In<sub>2</sub>GaNAs<sub>2</sub> [I-4m2] was studied in HSE06, where its calculated band gap equals 0.00 eV.

In<sub>3</sub>Al<sub>2</sub>GaSb<sub>6</sub> [P31m] (-0.75% equibiaxial strain in (0001)) was studied in PBE0-1/3, where its calculated band gap equals 2.00 eV.

ZnSnF6 [R-3] was studied in DSH, where its calculated band gap equals 10.23 eV.

HfSnSSe<sub>3</sub> [P3m1] (under an applied pressure of 1.5 GPa) was studied in LDA, where its calculated band gap equals 0.35 eV.

Within HSE06, Y<sub>6</sub>PO<sub>12</sub> [R-3] is found to have a calculated band gap of 0.00 eV.

MgCd<sub>2</sub>ZnSe<sub>4</sub> [R3m] was studied in WC, where its calculated band gap equals 0.90 eV.

Al<sub>7</sub>P<sub>3</sub>As<sub>2</sub>Sb<sub>2</sub> [R3m] (lattice fixed to that of Ga<sub>7</sub>P<sub>3</sub>As<sub>2</sub>Sb<sub>2</sub>) was studied in GW (G₀W₀@r²SCAN), where its calculated band gap equals 0.99 eV.

Within r2SCAN, SrMgAu<sub>2</sub>Sn [I-4m2] is found to have a calculated band gap of 0.00 eV.

Within HSE06, CdHg<sub>3</sub>Te<sub>4</sub> [I-42m] (under +6.75% shear between [001] and [110]) is found to have a calculated band gap of 0.21 eV.

CsTaOBrCl<sub>3</sub> [P1] was studied in RS-DDH+SOC, where its calculated band gap equals 4.38 eV.

MgCu<sub>2</sub>SiTe<sub>3</sub>Se [Cm] was studied in HISS+SOC, where its calculated band gap equals 1.87 eV.

GaSc3N4 [C2/m] was studied in rVV10, where its calculated band gap equals 0.59 eV.

Within HSE06, Ga<sub>3</sub>PAs<sub>2</sub> [P3m1] (+1% [0001] uniaxial strain) is found to have a calculated band gap of 1.64 eV.

Within MS2, PdGaO<sub>2</sub> [P6<sub>3</sub>/mmc] is found to have a calculated band gap of 0.00 eV.

Within B3LYP, AgCuIn<sub>2</sub>Te<sub>4</sub> [I-42m] (-1% equibiaxial strain in (001)) is found to have a calculated band gap of 0.95 eV.

Within Hartree-Fock, AlB<sub>2</sub>N<sub>3</sub> [P-4m2] (under an applied pressure of 3 GPa) is found to have a calculated band gap of 11.00 eV.

Within HSE06, CaNb<sub>2</sub>O<sub>6</sub> [C2/m] is found to have a calculated band gap of 5.24 eV.

Within LDA, HfZr<sub>2</sub>SiC<sub>4</sub> [P3m1] ((11-20) plane strained biaxially by +1.5%, remaining dimensions unchanged) is found to have a calculated band gap of 0.52 eV.

Within r2SCAN, WS<sub>3</sub> [P4/ncc] is found to have a calculated band gap of 1.11 eV.

Pb<sub>2</sub>Zn<sub>2</sub>SSe<sub>3</sub> [R3m] (lattice fixed to that of Hg<sub>2</sub>Zn<sub>2</sub>SSe<sub>3</sub>) was studied in r2SCAN, where its calculated band gap equals 0.72 eV.

BiInS<sub>3</sub> [P2<sub>1</sub>/m] was studied in r²SCAN0, where its calculated band gap equals 2.84 eV. Measurements on BiInS3 (Pnma) find a band gap of 1.3 eV (film, 500 nm, optical absorption).

LiAgIn<sub>2</sub>S<sub>4</sub> [I-4] was studied in HSE12s, where its calculated band gap equals 2.54 eV.

Within HSE06, CdAlInSeTe3 [P1] is found to have a calculated band gap of 2.05 eV.

Within HSE06, BeZn2STe2 [P63mc] is found to have a calculated band gap of 1.51 eV.